Formula	Space group	Method	Volume [A^3/atom]	experimental value
Be1 Ge1 N2	Pna21	r2SCAN meta-GGA	9.4	-
Br1 La1 Se1	P21/c	r2SCAN+rVV10	32.0	-
sodium iron molybdenum oxide Na2Fe2MoO5	C2/m	r2SCAN+U	10.7	-
strontium chromium ruthenium oxide Sr4Cr2Ru2O11	I4mm	r2SCAN meta-GGA	12.5	-
KNiTeO6	P312	r2SCAN+rVV10	14.3	-
grumiplucite (Bi2HgS4)	-	r2SCAN+rVV10	25.3	volume = 25.32 Å³/atom (diffraction)
cobalt chromium selenide CoCr2Se4	Fd-3m	r2SCAN meta-GGA	20.4	-
neodymium rhenium silicide NdRe2Si2	I4/mmm	r2SCAN meta-GGA	17.7	-
vanadium gallium nitride V3GaN	I4mm	r2SCAN meta-GGA	12.2	-
rubidium chromium chloride RbCrCl3	Cmcm	HSE06 hybrid DFT	27.9	-
zinc nickel manganese oxide ZnNiMnO4	Imma	r2SCAN meta-GGA	10.1	-
Co1 Li2 N5 Si2	Cmc21	r2SCAN meta-GGA	9.9	-